{"formula": "tetragonal Sr2ZrTiO6", "sg": "#87", "xc": "HSE03", "calculated lowest direct bandgap [eV]": 4.012}
{"formula": "HfZrO4", "sg": "Cmmm", "xc": "PBE", "mass per unit volume [g/cm3]": 7.166, "⟨d_NN⟩ [Å]": 2.100, "lattice parameter along the a axis [Å]": 6.896, "b [Å]": 6.911, "unit-cell parameter c [Å]": 3.245, "shortest distance between zirconium and a neighbouring atom [Å]": 2.112}
{"formula": "monoclinic GeSi3", "sg": "#8", "case": "uniaxially strained by +0.5% along [100]", "xc": "SevenNet-l3i5 (machine-learned potential)", "volume per atom [A^3/atom]": 21}
{"formula": "orthorhombic osmium diselenide", "sg": "#58", "xc": "PBE", "min. optical phonon freq. at Γ (imag. as negative) [1/cm]": 106.6}
{"formula": "trigonal copper thiogallate", "sg": "#156", "case": "(0001) biaxial strain, ε_∥ = -4.5%, ε_⊥ = 0", "xc": "PBE", "remark": "doubtful", "strain energy [meV per atom]": 44.59}
{"formula": "tetragonal La2Sb", "sg": "#139", "xc": "PET-OMat-S (machine-learned potential)", "volume per atom [A^3/atom]": 33, "experiment": "volume = 32.32 Å³/atom (diffraction)"}
{"formula": "H2CdO2", "sg": "Cm", "xc": "MACE-MPA-0 (machine-learned potential)", "volume per atom [A^3/atom]": 10, "experiment": "volume = 9.85 Å³/atom (diffraction)"}
{"formula": "Ta5Ge3", "sg": "I4/mcm", "case": "on the lattice of Mo5Ge3", "xc": "PBEsol", "⟨d_NN⟩ [Å]": 2.553, "average distance from the Ta site to its first coordination shell [Å]": 2.773}
{"formula": "trigonal MgZnO2", "sg": "#156", "case": "uniaxially strained by -1.6% along [0001]", "xc": "r2SCAN+rVV10", "calculated lowest direct bandgap [eV]": 2.181, "experiment": "MgZnO2 (alloy, P63mc): band gap = 4.5 eV (film)"}
{"formula": "monoclinic NbSiC2", "sg": "#6", "xc": "PET-OMAD-S (machine-learned potential)", "formation enthalpy [eV atom⁻¹]": 0.1}
{"formula": "tetragonal CaOsS3", "sg": "#140", "xc": "BLYP", "formation enthalpy [eV atom⁻¹]": -0.7}
{"formula": "orthorhombic ZrSnO4", "sg": "#31", "xc": "SevenNet-0 (machine-learned potential)", "volume per atom [A^3/atom]": 13}
{"formula": "orthorhombic molybdenum hemicarbide", "case": "uniaxially strained by -1.5% along [100]", "xc": "PBE", "longest center-to-vertex distance in the Mo coordination polyhedron [Å]": 2.126, "average transverse strain [%]": 0.510}
{"formula": "SbVTe4", "case": "2D sheet", "xc": "LDA", "N(E) within ~0.2 eV of E_F [states/eV per atom]": 0.510, "spin polarization P close to the Fermi level [%]": 37.10, "largest local spin magnetic moment μ_spin [Bohr magnetons]": 1.312}
{"formula": "K5AgSe3", "sg": "P-62m", "xc": "PBEsol", "formation enthalpy [eV atom⁻¹]": -0.8}
{"formula": "hexagonal TaSiC2", "sg": "#186", "case": "at p = 12 GPa", "xc": "r²SCAN", "volume per atom [A^3/atom]": 12}
{"formula": "HfSiW2O10", "sg": "Pmm2", "case": "on the lattice of HfGeW2O10", "xc": "PBEsol", "⟨d_NN⟩ [Å]": 1.821, "average distance from the Si site to its 4 nearest neighbors [Å]": 1.784}
{"formula": "TiSiC2", "sg": "P3m1", "case": "at 9 GPa", "xc": "PBE", "ε(0)": 19}
{"formula": "rock salt germanium(II) selenide", "sg": "#225", "xc": "MACE-MPA-0 (machine-learned potential)", "volume per atom [A^3/atom]": 23, "experiment": "GeSe (Pnma): volume = 22.57 Å³/atom (diffraction)"}
{"formula": "trigonal Cd2SSe", "sg": "#156", "case": "50% unlike-species pairs, P3m1 ordering", "xc": "PBEsol", "volume per atom [A^3/atom]": 26}
{"formula": "orthorhombic Mg3ZnF8", "sg": "#65", "xc": "PBEsol", "formation enthalpy [eV atom⁻¹]": -3.3}
{"formula": "rhombohedral diantimony tritelluride", "sg": "#166", "case": "biaxial ε_∥ = -1.5%, (0001) plane", "xc": "PBE+D3(BJ)", "strain energy [meV per atom]": 3.283, "⟨σ_∥⟩ (tension positive) [GPa]": -1.129}
{"formula": "marcasite-type ruthenium diarsenide", "sg": "#58", "case": "at p = 8 GPa", "xc": "MACE-MPA-0 (machine-learned potential)", "volume per atom [A^3/atom]": 16, "experiment": "RuAs2 (Pnnm) at ambient pressure: volume = 16.61 Å³/atom (diffraction)"}
{"formula": "trigonal SrCd2PSb", "sg": "#156", "xc": "PBEsol", "lattice parameter along the a axis [Å]": 4.513, "unit-cell parameter c [Å]": 7.488, "mass per unit volume [g/cm3]": 5.849, "⟨d_NN⟩ [Å]": 2.816}